{"formula": "Ti₃Nd₄O₁₂", "sg": "R3̄", "xc": "DFT-PBEsol", "remark": "4f moments left out", "net moment [μB/atom]": 0.00}
{"formula": "ThLa₂O₄Te", "sg": "P4/mmm", "xc": "DFT-r2SCAN", "electronic permittivity by r2SCAN": 5.73}
{"formula": "PtBaGe", "sg": "P2₁3", "xc": "DFT-r2SCAN", "net moment [μB/atom]": 0.00}
{"formula": "Mg₂YCa", "sg": "Fm3̄m", "xc": "DFT-PBEsol", "logarithmic mean energy of the phonons that couple [meV]": 14.3, "product of λ and the phonons' mean square energy [meV²]": 101}
{"formula": "CuSrSb₂", "sg": "P4/nmm", "xc": "DFT-r2SCAN", "energy of formation [eV/atom]": -0.59}
{"formula": "Ga₂K", "sg": "Imma", "xc": "DFT-PBE", "net moment [μB/atom]": 0.00}
{"formula": "ordered K₁.₅Na₀.₅BeF₄", "sg": "P3̄m1", "xc": "r2SCAN, of the electrons alone, at long wavelengths", "refractive index": 1.375, "birefringence": 0.007}
{"formula": "SnAlRb", "sg": "P4/nmm", "xc": "DFT-r2SCAN", "energy of formation [eV/atom]": -0.20}
{"formula": "WY₂SiO₈", "sg": "I4̄", "xc": "DFT-HSE06", "theoretical least direct gap [eV]": 4.68, "density [g/cm³]": 6.19}
{"formula": "PbK₂GeH₆", "sg": "Pm", "xc": "r2SCAN+rVV10", "net moment [μB/atom]": 0.00}
{"formula": "SnBrF", "sg": "Aem2", "xc": "r2SCAN+rVV10", "volume [Å³/atom]": 22.9}
{"formula": "Al₂TeO₆", "sg": "P3̄1m", "xc": "DFT-HSE06", "theoretical least direct gap [eV]": 3.67}
{"formula": "MnNiO₂", "sg": "Fd3̄m", "xc": "r2SCAN+U", "volume [Å³/atom]": 10.0}
{"formula": "LiI₃", "sg": "P4₂/m", "xc": "DFT-HSE06", "theoretical least direct gap [eV]": 2.30}
{"formula": "OsTa", "sg": "P4/mmm", "xc": "DFT-r2SCAN", "energy of formation [eV/atom]": -0.30}
{"formula": "Ba2HgBr6", "sg": "Fm-3m", "xc": "DFT-r2SCAN", "volume [Å³/atom]": 32.5}
{"formula": "AgNaTe", "sg": "Pnma", "xc": "DFT-PBE", "density [g/cm³]": 5.54, "energy above competing phases [meV/atom]": -39, "cohesive energy [eV/atom]": 2.56}
{"formula": "Li₂Se₂", "sg": "P6₃/mmc", "xc": "DFT-r2SCAN", "density [g/cm³]": 3.66, "cohesive energy [eV/atom]": 3.06}
{"formula": "TiSi₂O₆", "sg": "P4₃2₁2", "xc": "r2SCAN+rVV10", "energy of formation [eV/atom]": -3.06}
{"formula": "CdMg₂As₂", "sg": "P3̄m1", "xc": "r2SCAN+rVV10", "density [g/cm³]": 4.74, "cohesive energy [eV/atom]": 2.73}
{"formula": "ScHgAsI₂", "sg": "R3m", "xc": "r2SCAN+rVV10", "net moment [μB/atom]": 0.00}
{"formula": "BeAl2Te4", "sg": "I-42m", "xc": "r2SCAN+rVV10", "energy of formation [eV/atom]": -0.51}
{"formula": "VMnTe₂", "sg": "R3̄m", "case": "transition: Néel", "xc": "PBE+U linear response, mean field", "mean-field Néel temperature by linear response [K]": 185}
{"formula": "CoTc₃Zr₂", "sg": "R3̄m", "case": "non-spin-polarized", "xc": "DFT-r2SCAN", "energy of formation [eV/atom]": -0.28}
{"formula": "SrZr(BO3)2", "sg": "R-3", "xc": "DFT-HSE06", "theoretical least direct gap [eV]": 6.49}
{"formula": "CaTl₂F₄", "sg": "Pbca", "xc": "r2SCAN+rVV10", "net moment [μB/atom]": 0.00}
{"formula": "ThPI", "sg": "Pmmn", "xc": "r2SCAN+D4", "mean electron mass [m_e]": 1.53}
{"formula": "MgGeN2", "sg": "Pmc21", "xc": "DFT-r2SCAN", "hole mass in the heaviest direction [mₑ]": 21.97, "holes' distance to the next band at their edge [eV]": 0.07, "electrons' least distance to the next band, among the states near their edge [eV]": 1.80, "holes' least distance to the next band, among the states near their edge [eV]": 0.00}
{"formula": "brucite MgO₂H₂", "xc": "DFT-HSE06", "theoretical least direct gap [eV]": 6.22}
{"formula": "CrNaTe₂", "sg": "P3̄m1", "xc": "DFT-r2SCAN", "remark": "the magnetic order is undecided", "largest atomic moment [μB]": 3.22, "magnetisation [T]": 0.00, "lead of parallel spins over the best other order [meV per magnetic atom]": -1, "lab value": "saturation moment per atom 0.65 μB (single crystal, in a saturating field, 2 K, SQUID magnetometry)"}
{"formula": "InSc₂Li", "sg": "Fm3̄m", "xc": "DFT-r2SCAN", "remark": "the magnetic order is undecided", "largest atomic moment [μB]": 0.22, "magnetisation [T]": 0.10, "size of the spin polarisation at Fermi level [%]": 20, "lead of parallel spins over the best other order [meV per magnetic atom]": 3}
{"formula": "Ir₂HfMg", "sg": "P4/mmm", "xc": "DFT-r2SCAN", "volume [Å³/atom]": 16.1}